Computed values

DFT-PBEsol run on tetragonal Ra2TeF2 [I4/mmm, no. 139], substitutional As impurity at the Te site, substituted fraction x = 1/5 (remark: doubtful: differences from other cells or methods may come from unequal k-meshes, smearings or other settings) finished: largest single-site spin moment (m_max) = 0.272 Bohr magnetons
DFT-r2SCAN run on triclinic K6CuSi2O8 [P-1, no. 2], substitutional P impurity at the O site (site 4 of 4), substituted fraction x = 1/16 finished: largest single-site spin moment (m_max) = 0.611 Bohr magnetons
TM run on monoclinic Sr3CaRu2O9 [P21/c, no. 14] (remark: not the ground state; doubtful) finished: largest single-site spin moment (m_max) = 1.830 Bohr magnetons; vs measured: ordered moment = 1.77 μB (for Ru, 1.5 K, neutron powder diffraction)
HSE06+D3(BJ) run on monoclinic CuRuBr6 [C2/m, no. 12], atomically thin sheet, 1 monolayer finished: largest single-site spin moment (m_max) = 1.428 Bohr magnetons
rMS-RPBEl run on trigonal CrSeBr (chromium selenide bromide) [P3m1, no. 156], atomically thin sheet, number of layers: 3 finished: largest single-site spin moment (m_max) = 3.174 Bohr magnetons
HSE12s run on hexagonal RuIr2Co9 [P-6m2, no. 187] finished: largest single-site spin moment (m_max) = 2.378 Bohr magnetons
mBEEF run on orthorhombic MgV2O5 [Cmcm, no. 63] finished: largest single-site spin moment (m_max) = 1.081 Bohr magnetons
r2SCAN+rVV10 run on orthorhombic CdNiF4 [Cmmm, no. 65], (010) facet, 10.4 Å thick finished: largest single-site spin moment (m_max) = 1.762 Bohr magnetons